| crystal | symmetry | case | functional | remark | result | expt. |
|---|---|---|---|---|---|---|
| wurtzite LaN | P63mc | - | hybrid DFT (HSE06) | - | theoretical bandgap energy 2.15 eV | - |
| Ni2CoSn | F-43m, No. 216 | - | revPBE | not the ground state | net magnetization 0.38 μ_B/atom | - |
| ordered ZnSe0.75Te0.25 | Cm, No. 8 | uniaxially strained by +1% along [010] | DFT-PBE | - | theoretical bandgap energy 0.82 eV | - |
| TiSnS3Se | P3m1, No. 156 | +0.8% equibiaxial strain in (0001) | MACE-MPA-0+D3(BJ) (machine-learned potential) | - | minimum optical phonon frequency ω_min at the Γ point (imaginary modes negative) 28.86 cm^-1 | - |
| MgSiO3 | Cm, No. 8 | - | DFT-PBEsol | - | effective mass of electrons 0.39 m0 | - |
| SbTaBi2Br2 | P-6m2 | - | PBE+D3(BJ) | - | V/N 25.6 Å³/atom | - |
| Mn2BiCl | P-6m2 | - | hybrid DFT (HSE06) | doubtful: the gap is so narrow that the bands may be crossed or inverted | theoretical bandgap energy 0.07 eV | - |
| YZn2 | Fd-3m, No. 227 | - | MACE-MPA-0 (machine-learned potential) | - | G_VRH 36.69 GPa; Young's modulus (Voigt–Reuss–Hill average) 92.30 GPa; elastic constant C11 115.7 GPa; elastic constant C12 37.50 GPa; elastic constant C44 35.17 GPa; ν (Hill average) 0.258 | - |
| Sn2Zn3O5 | Imm2, No. 44 | - | SevenNet-l3i5 (machine-learned potential) | - | E_f -1.32 eV per atom | - |
| Al4P3N | P-43m, No. 215 | - | DFT-PBE | without LO-TO splitting | ω_max(Γ) 496 cm^-1 | - |
| ordered Ga0.5Al0.5N | P3m1, No. 156 | - | DFT (r2SCAN) | - | minimum optical phonon frequency ω_min at the Γ point (imaginary modes negative) 191.5 cm^-1 | - |
| CoCu | R-3m | - | MACE-MPA-0 (machine-learned potential) | without LO-TO splitting | ω_max(Γ) 251 cm^-1 | - |
| Ba3SrV2O9 | P63/mmc, No. 194 | - | PBE+U | - | length of lattice vector a 5.899 Å; cell length c 15.61 Å | - |
| ordered In0.25Ga0.75Se0.5S0.5 | P3m1, No. 156 | - | DFT (LDA) | - | theoretical bandgap energy 0.55 eV | - |
| LiCaAlF6 | P312, No. 149 | - | DFT-PBE | - | E_f -3.54 eV per atom | - |
| Y2BiO2 | I4/mmm, No. 139 | -0.75% equibiaxial strain in (001) | PET-OMAD-S (machine-learned potential) | without LO-TO splitting | ω_max(Γ) 541 cm^-1 | - |
| V2MnCoAs2 | R3m, No. 160 | - | PET-OMat-S (machine-learned potential) | - | V/N 14.1 Å³/atom | - |
| CuSbS2 | R3m, No. 160 | at p = 8 GPa | SevenNet-0 (machine-learned potential) | - | V/N 19.9 Å³/atom | CuSbS2 (Pnma) at ambient pressure: volume = 20.69 Å³/atom (diffraction) |
| V3Nb2C5 | I4/mmm, No. 139 | - | PET-MAD-S 1.6 (machine-learned potential) | - | G_VRH 149.6 GPa; Young's modulus (Voigt–Reuss–Hill average) 374.4 GPa; elastic constant C11 443.0 GPa; elastic constant C12 211.9 GPa; elastic constant C13 95.27 GPa; elastic constant C33 564.0 GPa | - |
| ReO3-type WO3 | - | -0.75% equibiaxial strain in (001) | PET-OMat-S (machine-learned potential) | - | minimum optical phonon frequency ω_min at the Γ point (imaginary modes negative) -25.51 cm^-1 | - |
| La2Ag2Ti3O10 | I4/mmm, No. 139 | - | MACE-MPA-0+D3(BJ) (machine-learned potential) | - | E_f -2.86 eV per atom | - |
| Ti3VSi8 | C222, No. 21 | +2% (001) biaxial strain, out-of-plane dimension fixed | DFT (LDA) | - | DOS near EF (about ±0.4 eV) 0.357 states/eV per atom | - |
| ordered Sn0.75Si0.25O2 | C2/m, No. 12 | - | HSE06@PBE | - | theoretical direct band gap 3.138 eV | - |
| MoPt | P-3m1 | - | optB88-vdW | doubtful: it includes the strain energy of another functional's geometry | E_f 0.08 eV per atom | - |